Within GGA-PBE, a (11-20) slab of TaNbC2 (tantalum niobium carbide) [No. 187] (9.2 Å thick film) is found to have a D(E) averaged from about 0.2 eV below to about 0.2 eV above EF of 0.345 states/eV per atom.

Fe6LiSi3Ge [No. 160] was studied in GGA-PBEsol, where its mean atomic volume equals 11.7 Å³/atom.

rock-salt NaCl(001) [No. 225] (8.4 Å thick film) was studied in r2SCAN meta-GGA, where its conduction band minimum below the vacuum level equals 1.09 eV. When NaCl (Fm-3m) is measured, the electron affinity is 0.5 eV.

C substituting for N (site 2 of 3) in AlB6N7 [R3] (1 in 28) was studied in DFT-LDA, where its net spin magnetic moment per cell equals 1 μB and its largest local magnetic moment (spin contribution) equals 0.315 μB.

A (11-20) slab of ScAlO3 (scandium aluminum oxide) [No. 161] (7.6 Å thick film) was studied in DFT-LDA, where its IP equals 6.89 eV.

Within GGA-PBEsol, Sn3CGe2(11-20) [No. 156] (8.1 Å thick film) is found to have a γ_surf of 0.58 J m⁻².

Within DFT-LDA, intermetallic Fe2CoNi [No. 123] is found to have a unit-cell parameter a of 2.855 angstrom, a c lattice constant of 5.194 angstrom, a mass per unit volume of 8.998 g/cm3, a mean nearest-neighbour distance of 2.399 angstrom and a shortest interatomic contact of 2.398 angstrom.

Within GGA-PBEsol, the (001) surface of Pd2Ni3 [Immm] (6.6 Å film) is found to have a vacuum work function of 4.71 eV.

Within PET-OMat-S (machine-learned potential), Ti2Hf2CN3 [No. 160] is found to have a bulk elastic modulus of 250 GPa.

Within GGA-PBEsol, an Al substitutional on Zn in Mg3ZnS4 (magnesium zinc sulfide) [No. 221] (1-in-4 replacement) is found to have a unit-cell parameter a of 5.146 angstrom, an average nearest-neighbor distance at the 6-coordinate dopant site of 2.473 angstrom and a ΔV/V (per-atom volumes) of 0.348 %.

Within DFT-LDA, an atomically thin sheet of Ge2SSe [No. 11] (1 layer thick) is found to have an IP of 4.93 eV. Experimentally, Ge2SSe (alloy, Pnma) has an ionisation energy of 5.6 eV (XPS).

Within GGA-PBE, InAlS3 (indium aluminum sulfide) [No. 148] (remark: without LO-TO splitting) is found to have a highest-frequency Γ mode without LO–TO splitting of 359 cm⁻¹.